Calculated properties

InPO₄ (I4₁/amd, no. 141) / DFT (PBEsol) / electron effective mass: 0.34 m0
SrInAs (P3m1) / DFT (PBEsol) / Debye temperature from elastic constants: 219.5 K
copper mercury aluminum sulfide (CuHg₂AlS₄) (I4̄2m, no. 121), keeping the CuHg₂AlSe₄ lattice / HLE17 / computed Eg (direct): 0.605 eV
SrMg2TeO6 (R-3), at 2.5 GPa / PET-OMat-S+D3(BJ) (machine-learned potential) / cell volume per atom: 12.6 Å3/atom
niobium molybdenum silicide (NbMoSi₄) (C2/m, no. 12) / vdW-DF-C09 (remark: doubtful: it includes the strain energy of another functional's geometry) / formation energy per atom: -0.54 eV per atom
intermetallic Ba₄Ag (Pm3̄m, no. 221) / SevenNet-0 (machine-learned potential) / frequency of the lowest Γ-point optical mode (negative values denote imaginary frequencies): 23.35 cm⁻¹
ordered Au₅Sn₀.₅Ge₀.₅ (P1̄, no. 2) / vdW-DF-cx / density of electronic states g(E) within roughly 0.4 eV on either side of the Fermi level: 0.324 states/eV per atom
K2NiF4-type Ca₂SiO₄, uniaxial ε_[110] = +2.4%, ε⊥ = 0 / v2-sregTM / computed VBM–CBM gap: 4.42 eV
intermetallic Pd₃In (Pm3̄m, no. 221), (111) biaxial strain, ε = +1.5% / DFT (PBEsol) (remark: without LO-TO splitting) / highest optical phonon frequency at Γ: 199 cm⁻¹
Zr₃SeTe₅ (P3m1, no. 156), (0001) biaxial strain, ε = -0.8% / HSE12 / density of electronic states g(E) within roughly 0.2 eV on either side of the Fermi level: 0.119 states/eV per atom
CsRbO (F-43m) / hybrid DFT (HSE06) / frequency of the lowest Γ-point optical mode (negative values denote imaginary frequencies): 97.30 cm⁻¹
InGaB₂N₄ (Amm2, no. 38) / DFT (PBEsol) / cell volume per atom: 9.2 Å3/atom
gallium aluminum antimonide (Ga₅AlSb₆) (P3m1, no. 156) / r²SCAN+rVV10 / formation energy per atom: -0.21 eV per atom
akimotoite (MgSiO3) (R-3) / rigid-ion Morse (force field) (remark: without LO-TO splitting) / highest optical phonon frequency at Γ: 919 cm⁻¹ [lab value: highest zone-centre phonon = 802 cm⁻¹ (powder, 293 K, Raman spectroscopy)]
Nb3WS8 (R-3m) / DFT-LDA / computed VBM–CBM gap: 0.00 eV
rubidium lutetium indium iodide (Rb₂LuInI₆) (Fm3̄m, no. 225) / DFT (PBEsol) / formation energy per atom: -1.35 eV per atom
Ti₃VC₂Si₂ (P3m1, no. 156), keeping the Ti₃VC₂Ge₂ lattice / DFT (r2SCAN) / electrical resistivity at 300 K: 45.6 μΩ-cm
Sr2Zn3 (P-3m1) / DFT (PBEsol) / bulk modulus K: 29 GPa
Al2Se2Te (Immm) / DFT (r2SCAN) / D_calc: 4.697 g/cm^3 / average nearest-neighbor distance: 2.573 Å / unit-cell edge length a: 3.766 Å / cell parameter along the b axis: 5.217 Å / cell length c: 12.22 Å / average distance from the Al site to its 6 nearest neighbors: 2.645 Å
intermetallic AgAl₇ (Fm3̄m, no. 225) / DFT (r2SCAN) / cell volume per atom: 16.1 Å3/atom
francium potassium silver telluride (FrKAg₂Te₂) (P3̄m1, no. 164) / PET-MAD-S 1.6 (machine-learned potential) / cell volume per atom: 35.6 Å3/atom
LaAgTe (P4/nmm), +1.5% uniaxial strain along [100] / DFT (r2SCAN) / computed VBM–CBM gap: 0.00 eV
AlB₄N₅ (Imm2, no. 44) / DFT (r2SCAN) / cell volume per atom: 6.7 Å3/atom
BaMgS₂O₈ (P3̄m1, no. 164) / DD-r²SCANH / computed VBM–CBM gap: 10.08 eV